formula & symmetry & case & theory & remark & result & experimental value \\
\hline
tetragonal WSiO$_4$ & I4$_1$md, No. 109 & - & HISS & - & calculated E$_{gap}$ 2.73 eV & - \\
Sn3PbSi & R3m & - & r²SCAN & - & crystal density 5.918 g cm⁻³; average nearest-neighbor distance 2.732 angstrom; a 4.529 angstrom; length of lattice vector c 56.07 angstrom; mean bond length between the Pb site and its 4 nearest neighbours 2.835 angstrom & - \\
trigonal MgHgS$_2$ & P3m1, No. 156 & - & r²SCAN & - & V/N 24.4 A^3/atom & - \\
hexagonal Y$_3$AgZn$_3$Si$_2$ & P-62m, No. 189 & - & GGA-PBEsol & - & ρ(300 K) 34.8 μΩ·cm & - \\
hexagonal NbAu$_2$ & P6/mmm, No. 191 & - & GGA-PBEsol & without LO-TO splitting & highest-frequency Γ mode without LO–TO splitting 177 1/cm & - \\
orthorhombic Ge$_3$Si$_3$C$_2$ & Pmm2, No. 25 & under 6 GPa & r²SCAN & - & average DOS within approximately ±0.2 eV of the Fermi level 0.028 states/eV per atom & - \\
tetragonal LiCd$_2$InSe$_4$ & I-42m, No. 121 & - & HSE & - & V/N 27.7 A^3/atom & - \\
triclinic InSb$_2$Se & P-1, No. 2 & - & r²SCAN & - & enthalpy of formation -0.28 eV/atom & - \\
GaAlB2N4 & R3m & -1% biaxial strain in the (0001) plane & BLYP & - & V/N 8.6 A^3/atom & - \\
hexagonal La$_2$GaAl$_2$Ge & P-6m2, No. 187 & -0.5% (0001) biaxial strain & WC & - & V/N 23.3 A^3/atom & - \\
CsLiS & P4/nmm & - & GGA-PBEsol & - & softest optical mode frequency at q = 0 (negative if unstable) 60.51 1/cm; average high-frequency dielectric constant 4.364; long-wavelength index of refraction (isotropic average) 2.089; birefringence Δn (n$_e$ − n$_o$) -0.058 & - \\
cubic GaSb & - & sheared by +2.4% between the [001] and [110] axes & r²SCAN & - & calculated direct gap E$_g$,dir 0.324 eV & unstrained GaSb (zincblende, F-43m): band gap 0.67 eV (300 K) \\
PbGe3 & R3m & - & r²SCAN & - & average DOS within approximately ±0.2 eV of the Fermi level 0.106 states/eV per atom & - \\
tetragonal YAgSe$_2$ & P-42$_1$m, No. 113 & - & r²SCAN & - & a 6.780 angstrom; length of lattice vector c 4.282 angstrom; crystal density 5.984 g cm⁻³; average nearest-neighbor distance 2.749 angstrom; average distance between Se and its 5 nearest neighbours 2.813 angstrom & YAgSe2 (orthorhombic, AgErSe2 type, P212121): density 5.79 g/cm³ (X-ray density) \\
orthorhombic BaSiN$_2$ & Cmce, No. 64 & - & MS-PBEl & - & V/N 15.5 A^3/atom & volume 15.09 Å³/atom (150 K, diffraction) \\
YScAl2N4 & R3m & -2.4% biaxial strain in the (10-10) plane & r²SCAN & - & out-of-plane strain normal to (10-10) 1.762 % & - \\
trigonal Rb$_2$LiRhBr$_6$ & P-3m1, No. 164 & +3% strain applied along the [11-20] axis & r²SCAN & - & strain energy 1.793 meV/atom; σ (uniaxial, tension positive) 0.598 GPa & - \\
LaNiZn & P4/nmm & - & HSE & - & calculated E$_{gap}$ 0.00 eV & - \\
tetragonal SrZnGaGe$_2$ & I-4m2, No. 119 & - & r²SCAN & without LO-TO splitting & highest-frequency Γ mode without LO–TO splitting 217 1/cm & - \\
Te2SeSO8 & Cm & +3% biaxial strain in the (010) plane, other dimensions held & HSE & - & calculated direct gap E$_g$,dir 4.433 eV & - \\
LaAuS2 & Pnnm & - & BEEF-vdW & - & calculated direct gap E$_g$,dir 1.959 eV & - \\
tetragonal Ga$_2$AlBSb$_4$ & P-42m, No. 111 & - & GGA-PBEsol & - & V/N 25.8 A^3/atom & - \\
hexagonal TiRuPt & P6$_3$/mmc, No. 194 & - & PET-OMAD-S (machine-learned potential) & - & enthalpy of formation -0.61 eV/atom & - \\
cubic LiTiRhPb & F-43m, No. 216 & - & r²SCAN & - & V/N 16.1 A^3/atom & - \\